Calculated properties

Compound  Symmetry  Method  Volume per atom [A^3/atom]  experiment
ZrCoP  Pnma, orthorhombic  DFT-PBEsol  13.5  -
K₄ZnSeS₂  P1̄, triclinic  DFT-HSE06  31.9  -
CsCl-type HfOs  -  DFT-r2SCAN  17.1  volume 16.99 Å³/atom (diffraction)
Cr₃Te₄  Pm3̄m, cubic  DFT-r2SCAN  25.3  -
TiO  I4/mmm, tetragonal  r2SCAN+U  10.6  TiO (Fm-3m): volume 9.11 Å³/atom (diffraction)
Na3NbO4  C2/c  r2SCAN+rVV10  11.8  Na3NbO4 (C2/m): volume 12.25 Å³/atom (300 K, diffraction)
SrInGaAs₂  P6₃mc, hexagonal  DFT-r2SCAN  26.5  -
RuGa₂Al  P4₂nm, tetragonal  DFT-r2SCAN  17.5  -
Zr5AlSi2N  Cmcm  DFT-r2SCAN  17.5  -
Pt₆InSn  P4/mmm, tetragonal  DFT-PBEsol  16.0  -
PbCm₂S₄  I4̄2d, tetragonal  DFT-HSE06  22.7  -
LiHf₆N₈  Fm3̄m, cubic  DFT-r2SCAN  11.7  -